compound, space group, system, measured, functional, remark, result
BiCl5, P63/mmc, -, -, HSE06+D3, -, calculated minimum vertical band gap 1.787 eV
Ir2Rh3Ag, P3m1, +0.75% uniaxial strain along [0001], -, PBEsol, -, density of states within about 0.2 eV of the Fermi energy 1.234 states/eV per atom; strain-induced change in total energy 0.783 meV per atom; stress along the uniaxial loading direction (positive for tension) 2.371 GPa
RbKMg2BiSb, Aem2, -, -, r²SCAN, -, heat of formation -0.67 eV per atom
V3Re2Al, P4/mmm, on the lattice of V3Ta2Al, -, r2SCAN+rVV10, -, total magnetic moment per atom 0.33 μB per atom
BaCa3Se4, P4/mmm, -, -, PBEsol, -, calculated bandgap 1.73 eV
FeNbO3, R-3c, -, -, PET-OMat-S (machine-learned potential), -, modulus of rigidity (Hill average) 46.61 GPa; Young's modulus (Voigt–Reuss–Hill average) 128.8 GPa; c11 303.6 GPa; c12 165.2 GPa; c13 155.1 GPa; c33 173.1 GPa
CuCd2ScTe4, I-42m, -, -, GAM, doubtful, me* 0.29 m0
Ba2MnS3, Pnma, at the lattice parameters of Ba2ZnS3, -, PBEsol+DMFT, -, largest long-lived d-shell local moment in the paramagnetic state 4.707 μ_B; largest instantaneous d-shell moment m_inst 4.739 μ_B
Li2Ba7Pb2P12O40, P-1, -, -, evGW0@r2SCAN, -, calculated minimum vertical band gap 7.209 eV
Ge4Si7C, P3m1, -, -, PBEsol, -, c44 53.34 GPa; VRH Poisson's ratio 0.247; empirical-model Hv 8.255 GPa; longitudinal sound velocity vl (polycrystalline) 6.733 km/s; aggregate shear-wave velocity VS 3.902 km/s; elastic Debye temperature θD 481.2 K
C6H8O2, C2/c, under 8 GPa pressure, "C6H8O2 (C2/c) at ambient pressure: volume 9.31 Å³/atom (150 K, diffraction)", rVV10, -, atomic volume 6.8 Å3/atom
In2O3, C2/m, -1.5% biaxial strain in the (001) plane, -, r²SCAN, -, longest In–neighbour distance in the first coordination sphere 2.445 Å; εzz (z normal to the (001) plane) 1.317 %
C3S2 (carbon subsulfide), Cmce, -, -, LDA, doubtful, direction-averaged hole mass mh (harmonic mean) 0.821 m0
InSc2Al4N7, R3m, +1% isotropic strain within the (0001) plane, -, r²SCAN, -, atomic volume 12.5 Å3/atom
TaRh2, Cmmm, -, -, SevenNet-0 (machine-learned potential), -, atomic volume 15.4 Å3/atom
Cu5SnSi, P4/mmm, -2% uniaxial strain along [110], -, r²SCAN, -, density of states within about 0.2 eV of the Fermi energy 0.276 states/eV per atom; strain-induced change in total energy 1.756 meV per atom; stress along the uniaxial loading direction (positive for tension) -2.014 GPa
Ca2NiO3F, P4/nmm, -, -, r2SCAN+rVV10, -, total magnetic moment per atom 0.14 μB per atom
LiNbPtZn, F-43m, -, -, r²SCAN, -, atomic volume 14.5 Å3/atom
NaClF, I4/mmm, -0.8% isotropic strain within the (110) plane, -, PBEsol+D3(BJ), -, direction-averaged hole mass mh (harmonic mean) 1.759 m0
Ba2PBr, R-3m, -, -, r²SCAN, -, me* 0.48 m0
KNaTa2O6, Amm2, +1.5% isotropic strain within the (100) plane, -, PBEsol, -, εzz (z normal to the (100) plane) -0.675 %
CuCdSn4O6, Pm, -, -, r²SCAN, -, total magnetic moment per atom 0.07 μB per atom
VPtTe4, P2/m, at the lattice parameters of TaPtTe4, -, rev-vdW-DF2, -, total magnetic moment per atom 0.26 μB per atom
TaMo2S4, C2/m, at the lattice parameters of VMo2S4, -, r²SCAN, -, average nearest-neighbor distance ⟨dNN⟩ 2.413 Å; average nearest-neighbor distance at the 6-coordinate Ta site 2.473 Å